Computed values

## ordered Ba0.5Sr0.5Cl2 [P4/nmm], 2:2 superlattice
LDA results
volume: 28.4 A^3/atom

## magnesium titanium trioxide [Cmcm]
MACE-MPA-0+D3(BJ) (machine-learned potential) results
bulk modulus B_0: 189 GPa
observed: MgTiO3 (R-3): bulk modulus 161 GPa (single crystal, high-pressure single-crystal X-ray diffraction)

## ordered PdGe0.5Si0.5 [P4mm]
LDA results
E_form: -0.49 eV atom⁻¹

## 1T-silicon ditelluride, uniaxial strain ε = +1% along [11-20]
LDA results
Fermi-surface average of v_F: 5.206 10⁵ m/s

## HgSn3Pb2Te6 [Cm]
PBEsol results
bulk modulus B_0: 47 GPa

## Gd2Rh6BC [Fm-3m]
MS1 results
E_form: -0.57 eV atom⁻¹

## Cd2SeTe [P4/nmm]
r2SCAN results
volume: 25.7 A^3/atom

## MgRh2In [Fm-3m]
PBEsol results
bulk modulus B_0: 157 GPa

## titanium monoaluminide [P-6m2]
PET-OMAD-S (machine-learned potential) results
Hill shear modulus: 54.22 GPa
VRH-averaged elastic modulus E: 134.7 GPa
C11: 137.6 GPa
C12: 61.87 GPa
C13: 48.39 GPa
C33: 196.8 GPa
observed: TiAl (P4/mmm): shear modulus 58.5 GPa (single crystal, relaxed, resolved on {111}<11-2> slip system, from measured elastic constants), Young's modulus 176 GPa (polycrystal, 298 K, stoichiometric binary)

## In3Al3P5Bi [Cm]
PET-OMat-S (machine-learned potential) results
Hill shear modulus: 30.05 GPa
VRH-averaged elastic modulus E: 77.21 GPa
ν (Hill average): 0.285
longitudinal sound speed in the polycrystalline material: 4.811 km/s
transverse acoustic velocity v_T in polycrystalline form: 2.640 km/s
Θ_D (elastic): 298.4 K

## Ga3AgAs2Se2 [P-4m2]
PBEsol results
remark: doubtful
c-axis lattice thermal conductivity at 300 K: 1.508 W/mK

## In4HgSb4Se [R3m]
PBEsol results
wavenumber of the lowest-lying optical phonon at the Brillouin zone centre (negative if imaginary): 19.69 cm-1

## BiZn2Ca2Sr2As3 [Cm]
r2SCAN results
volume: 26.6 A^3/atom

## Na3IF2 [P-3m1]
LDA results
Hill shear modulus: 17.57 GPa
VRH-averaged elastic modulus E: 45.14 GPa
C11: 65.80 GPa
C12: 29.71 GPa
C13: 26.96 GPa

## AlPS4 [I-4], -2% biaxial strain in the (001) plane
M11 results
theoretical VBM–CBM gap: 8.27 eV

## ordered Cs0.5Rb0.5ScO2 [P-6m2]
r2SCAN results
remark: without LO-TO splitting
highest-frequency Γ mode without LO–TO splitting: 584 cm-1

## LaHBrI [R3m]
r2SCAN+D3(BJ) results
volume: 27.8 A^3/atom

## AlGaNP [R3m]
SCAN+rVV10 results
volume: 15.4 A^3/atom

## Zr3SSe3Te2 [P3m1]
r2SCAN+rVV10 results
electronic DOS in a window of about ±0.2 eV centered on the Fermi energy: 0.174 states/eV per atom

## ZrTiCGe [P-6m2]
TM results
volume: 14.7 A^3/atom

## RhSrGe3 [I4mm]
LDA results
electronic DOS in a window of about ±0.2 eV centered on the Fermi energy: 0.340 states/eV per atom

## AlMg3N3 [P4/mmm]
SevenNet-0 (machine-learned potential) results
bulk modulus B_0: 111 GPa

## ordered Zr0.5Hf0.5Zn2 [F-43m], cell parameters taken from ZrTiZn4
HSE12s results
theoretical VBM–CBM gap: 0.00 eV

## InMgBa4 [P4/mmm]
PBEsol results
volume: 45.2 A^3/atom